formula & symmetry & observed & theory & incompressibility [GPa] \\
\hline
Ti$_{8}$VB$_{18}$ & P6/mmm & - & DFT-PBEsol & 270 \\
V$_{2}$GeAs & P2$_{1}$/m & - & DFT-r2SCAN & 92 \\
Co$_{3}$Pd & P4/nmm & - & DFT-r2SCAN & 190 \\
Heusler LiPd$_{2}$Si & - & - & DFT-r2SCAN & 152 \\
Li3Zn2FeO6 & C2/m & - & r2SCAN+U & 118 \\
Ni$_{6}$RuZn & I4$_{1}$/amd & - & DFT-r2SCAN & 213 \\
CaNiO$_{3}$ & R$\bar{3}$ & - & r2SCAN+U & 152 \\
BiSnI5 & C2/m & - & r2SCAN+rVV10 & 12 \\
Ga$_{8}$Al$_{7}$PbAs$_{16}$ & Fmm2 & - & DFT-r2SCAN & 70 \\
Zn(OH)F & Pnma & - & DFT-r2SCAN & 94 \\
BaSrBiInS$_{5}$ & Cmc2$_{1}$ & - & r2SCAN+rVV10 & 48 \\
triclinic FeVO$_{4}$ & - & bulk modulus 80 GPa (give or take 4, by x-ray diffraction under pressure, on a single crystal) & r2SCAN+U & 97 \\
IrSbTe & P2$_{1}$3 & - & r2SCAN+rVV10 & 139 \\
Ni13Pd4Zn2In5N4 & P4/mmm & - & DFT-r2SCAN & 183 \\
CoAl$_{5}$ & I4/mcm & - & DFT-r2SCAN & 110 \\
DyTm2Ru2GaGe2 & Cmcm & - & DFT-r2SCAN & 107 \\
Mn$_{2}$FeNiAl$_{4}$ & C2/m & - & DFT-r2SCAN & 119 \\
GdLu7Mo12O48 & P1 & - & DFT-r2SCAN & 51 \\
LuTi$_{30}$C$_{31}$ & R$\bar{3}$ & - & DFT-PBEsol & 263 \\
NiAl2S3 & Cmc21 & - & DFT-r2SCAN & 98 \\
Zr$_{6}$SiSb$_{2}$ & P$\bar{6}$ & - & DFT-r2SCAN & 121 \\
Hg$_{4}$Ti$_{6}$Ta$_{4}$O$_{25}$ & C2 & - & r2SCAN+U & 98 \\
PbZnAlF$_{7}$ & C2/c & - & DFT-r2SCAN & 79 \\
Ni$_{3}$Si$_{2}$ & R$\bar{3}$m & - & DFT-r2SCAN & 188 \\